First-principles data

GGA-PBEsol gives monoclinic Bi₃O₁₆SbV₄ [P2] (biaxially strained by +1.6% in the (100) plane) a volume of 13.3 Å³ per atom.
SevenNet-0 (machine-learned potential) predicts that monoclinic Ba₂BrC₂ [C2/c] (remark: doubtful: it relaxed to a cell whose proportions differ from the given one's by over 8%) has a volume of 30.0 Å³ per atom.
GGA-PBEsol predicts that orthorhombic Cr₃Fe₃Ga₂ [Pmmm] (remark: doubtful) has a volume of 11.6 Å³ per atom.
SevenNet-0 (machine-learned potential) gives IrAlO4 [I41md] (at 2.5 GPa) a volume of 10.0 Å³ per atom.
MACE-MPA-0 (machine-learned potential) gives tetragonal N₂SrZr [I4̄2d] (3 GPa) a volume of 17.0 Å³ per atom.
HSE12s gives La3RuSn [Pm-3m] a volume of 32.0 Å³ per atom.
EAM (force field) gives rhombohedral Co₅FePd [R3m] ([112̄0] axis strained uniaxially by -0.8%) a volume of 11.8 Å³ per atom.
HSE06+D3(BJ) predicts that triclinic C₁₄H₁₆N₂O₆ [P1̄] has a volume of 8.9 Å³ per atom. When C14H16N2O6 (P-1) is measured, the volume is 9.51 Å³/atom (298 K, diffraction).
r2SCAN meta-GGA predicts that hexagonal SrNiO3 [P63/mmc] (+1.5% uniaxial strain along [1-100]) has a volume of 12.0 Å³ per atom.
GGA-PBEsol gives In3Ga2Sb4As [I-4m2] a volume of 30.9 Å³ per atom.
r2SCAN meta-GGA gives tetragonal Ir₂MgO₆ [P4₂/mnm] a volume of 10.6 Å³ per atom.
GGA-PBEsol gives tetragonal BiIn [P4/mmm] a volume of 28.6 Å³ per atom. Experimentally, BiIn (P4/nmm) has a volume of 29.88 Å³/atom (diffraction).
HSE06 hybrid DFT gives monoclinic LiPb₂RbS₃ [Cm] a volume of 33.4 Å³ per atom.
MACE-MPA-0 (machine-learned potential) predicts that monoclinic C₃Nb₂Ta₂Ti₂ [C2/m] has a volume of 13.7 Å³ per atom.
optPBE-vdW predicts that triclinic C₆H₃F₅O₃Se [P1̄] (0.5 GPa) has a volume of 11.2 Å³ per atom.
r²SCAN+D3(BJ)-ATM gives C10H6Br2AgI4N2 [P-1] a volume of 18.5 Å³ per atom.
rev-vdW-DF2 predicts that trigonal S₆Se₄Sn₃V₂ [P3m1] has a volume of 22.1 Å³ per atom.
MACE-MPA-0 (machine-learned potential) predicts that PdNi7Si8 [Cm] (-1% biaxial strain in the (010) plane) has a volume of 12.4 Å³ per atom.
DFT-LDA predicts that hexagonal S₈VW₃ [P6̄m2] (remark: doubtful) has a volume of 16.6 Å³ per atom.
GAM gives monoclinic LaMoN₃ [P2₁/m] (biaxially strained by -2% in the (001) plane) a volume of 17.0 Å³ per atom.
GGA-PBEsol gives orthorhombic O₂Pb [Pnma] (biaxially strained by -1.5% in the (010) plane) a volume of 13.2 Å³ per atom. Measurements on unstrained O2Pb (P42/mnm) find a volume of 13.87 Å³/atom (diffraction).
r²SCAN+rVV10 gives hexagonal AuLa [P6₃/mmc] a volume of 29.9 Å³ per atom.
DFT-LDA predicts that hexagonal Co₄CuPt [P6̄] has a volume of 11.1 Å³ per atom.
GGA-PBEsol gives triclinic C₄H₁₂I₄N₂ [P1̄] a volume of 14.6 Å³ per atom. In the lab, it shows a volume of 14.74 Å³/atom (295 K, diffraction).
TPSSh gives tetragonal As₃Ga₂In₄P₃ [P4̄m2] a volume of 25.4 Å³ per atom.
r2SCAN meta-GGA predicts that tetragonal Ag₂In₂Y [I4/mmm] has a volume of 23.0 Å³ per atom.
r2SCAN meta-GGA gives tetragonal ordered CdS₀.₄Se₀.₆ [I4/mmm] a volume of 22.0 Å³ per atom.
PET-OMat-S (machine-learned potential) predicts that SrCd3Ga2 [P6/mmm] (remark: doubtful: it relaxed to a cell whose proportions differ from the given one's by over 8%) has a volume of 25.0 Å³ per atom.
PET-OMat-S (machine-learned potential) gives orthorhombic CrMnV₆ [Cmmm] a volume of 12.8 Å³ per atom.
PET-OMAD-S (machine-learned potential) predicts that orthorhombic Ag₂BaSe₂SiTe₂ [Fmm2] ([001] axis strained uniaxially by +3%) has a volume of 28.5 Å³ per atom.
GGA-PBEsol gives trigonal Co₂Ga₃ [P3̄m1] ([0001] axis strained uniaxially by +2%) a volume of 13.6 Å³ per atom.
GGA-PBEsol predicts that triclinic GeO₆SiSn [P1] (biaxially strained by +1.6% in the (010) plane) has a volume of 14.6 Å³ per atom.